* LaYIn2O6 [P4/mmm]: SevenNet-0 (machine-learned potential) V/N 14.3 A^3/atom
* CsPbCl2I [Pmmm]: PBE orientationally averaged effective hole mass (harmonic average) 1.060 m0
* diamond (C), +0.5% biaxial strain in the (001) plane: PBE (remark: without LO-TO splitting) highest optical phonon frequency at Γ 1283 cm⁻¹; vs experimental value: unstrained C (diamond, Fd-3m): highest zone-centre phonon = 1332 cm⁻¹ (single crystal, T2g, Raman)
* TiSn2SiO8 [P-1]: PBEsol orientationally averaged effective hole mass (harmonic average) 1.640 m0, G_VRH 113.3 GPa, Young's modulus E in the Hill approximation 288.5 GPa, Poisson's ratio (Voigt–Reuss–Hill average) 0.274, speed of sound (longitudinal, polycrystalline) 7.928 km/s
* BiRuFe2O6 (bismuth ruthenium iron oxide) [R3]: LAK density of states N(E) averaged over approximately EF ± 0.2 eV 0.468 states/eV per atom, degree of spin polarisation around EF -99.84 %, maximum site-projected spin moment 3.989 μ_B
* MgSnAs2 (magnesium tin arsenide) [P3m1]: PBE density 4.239 g/cm3, mean nearest-neighbour (NN) spacing 2.613 Å, length of lattice vector a 4.336 Å, lattice parameter c 7.045 Å, mean bond length between the As site and its 4 nearest neighbours 2.663 Å
* ZrNi [R-3m], at 7.5 GPa: PBE (remark: doubtful: it includes the strain energy of another functional's geometry) enthalpy relative to the P4/nmm phase 177.8 meV/atom
* ordered Ga0.5Al0.5Sb0.75As0.25 [R3m], +0.5% biaxial strain in the (11-20) plane: PBE (remark: doubtful: the gap is so narrow that the bands may be crossed or inverted) calculated band-gap energy 0.10 eV
* wurtzite InAs [P63mc], -3% biaxial strain in the (0001) plane: HSE06 calculated lowest direct band-gap energy E_dir 0.519 eV; vs experimental value: InAs (wurtzite, P63mc): band gap = 0.44 eV (nanostructure, 300 K, polarized photocurrent spectroscopy)
* ordered MoS0.5Se1.5, 2D form, +3% uniaxial strain along a shortest lattice vector, other dimensions held: PBE (remark: doubtful) conduction band minimum below the vacuum level 4.04 eV
* ordered Cd0.5Zn0.5F2 [Cmmm]: PBE calculated lowest direct band-gap energy E_dir 3.049 eV
* Dy-Mn-Al compound DyMnAl4 [Pmma]: PBE formation energy from the elements -0.36 eV atom⁻¹